Computed values

Na7Te2F3 [P4/mmm, tetragonal] | r²SCAN | rigidity modulus: 22 GPa | Young's modulus: 55 GPa
sodium iodide [Fm-3m, cubic] | r²SCAN+rVV10 | rigidity modulus: 11 GPa | Young's modulus: 28 GPa [lab value: shear modulus = 8.59 GPa, Young's modulus = 22 GPa]
TlRbTeO3 [P21/c, monoclinic] | r²SCAN+rVV10 | rigidity modulus: 10.4 GPa | Young's modulus: 27.1 GPa
LuFe2B2 [I4/mmm], no spin | r²SCAN | rigidity modulus: 86.8 GPa | Young's modulus: 209 GPa
omeiite (OsAs2) | r²SCAN | rigidity modulus: 134 GPa | Young's modulus: 322 GPa
calcium fluoroberyllate [I41/amd, tetragonal] | r²SCAN | rigidity modulus: 31 GPa | Young's modulus: 82 GPa
ErNb3C4 [P2/c] | r²SCAN | rigidity modulus: 186 GPa | Young's modulus: 451 GPa
SnHgNa2 [P63/mmc, hexagonal] | r²SCAN | rigidity modulus: 19 GPa | Young's modulus: 46 GPa
InCd2Li2 [R3m, rhombohedral] | PBEsol | rigidity modulus: 19 GPa | Young's modulus: 50 GPa
TiMoO2(PO4)2 [P4/n] | r²SCAN+rVV10 | rigidity modulus: 53.6 GPa | Young's modulus: 122 GPa
LiMgIn5 [P4/mmm] | r²SCAN | rigidity modulus: 8 GPa | Young's modulus: 22 GPa
MgRh4Al3 [Im-3m] | PBEsol | rigidity modulus: 112 GPa | Young's modulus: 283 GPa